First-principles data

Compound, Symmetry, System, Theory, Remark, Calculated band gap [eV], experiment
Hg2SiO4, #70, -, DD-r2SCANH with spin-orbit coupling, -, 3.93, -
SnHgCuAgSe4, #82, -, r2SCAN, -, 0.00, -
ReAl31O48, #146, -, HSE06, -, 2.19, -
Cd(SH)Cl, P63mc, -, r2SCAN+rVV10, -, 2.96, -
m-VLaO4, -, -, HSE06, -, 5.15, "optical gap = 3.4 eV (roughly, from a Tauc plot that assumes an indirect gap, at room temperature, by diffuse reflectance, on a polycrystal)"
NiHfAs, #62, -, HSE06, -, 0.00, -
Zr15GeO32, #1, -, r2SCAN, -, 4.13, -
Pb3GeO5, P21, -, HSE06, -, 3.31, -
AlHg2CuTe4, #121, -, HSE06, -, 0.98, -
NdGaTe2, P21/m, -, an optimally tuned hybrid, 4f levels left out, 1.26, -
Bi2Ba5O2, #62, -, HSE06, -, 1.46, -
NbP, #109, -, r2SCAN, -, 0.00, "band gap = 0 eV (non-centrosymmetric tetragonal, metallic, no gap)"
HfTeSe, #156, -, HSE06 with spin-orbit coupling, -, 0.00, -
CoCa2SbO6, #14, -, r2SCAN+U, -, 1.66, -
4M-YSeF, -, -, r2SCAN+rVV10, -, 2.52, -
Hf3CaN4, #194, -, HSE06, -, 0.00, -
Bi16LaSr7O48, #162, -, HSE06, -, 0.00, -
NbCu2CsTe4, #33, -, HSE06, -, 1.63, -
CdI2-type RhTe2, -, NSP calculation, r2SCAN+rVV10, -, 0.00, "RhTe2 (pyrite type, Pa-3): band gap = 0 eV (a metal, no gap)"
monoclinic GaAlO3, C2/m, -, HSE06, -, 5.39, "GaAlO3 (alloy, R-3c): band gap = 6.45 eV (film, XPS energy-loss onset)"
W2NdCsO8, #15, -, HSE06, 4f levels left out, 5.15, -
AuCa2N, #63, -, r2SCAN, -, 0.00, -
Ga3Mo3Nb2, #193, -, r2SCAN, -, 0.00, -
SnZnN2, #26, -, DD-r2SCANH with spin-orbit coupling, -, 1.32, -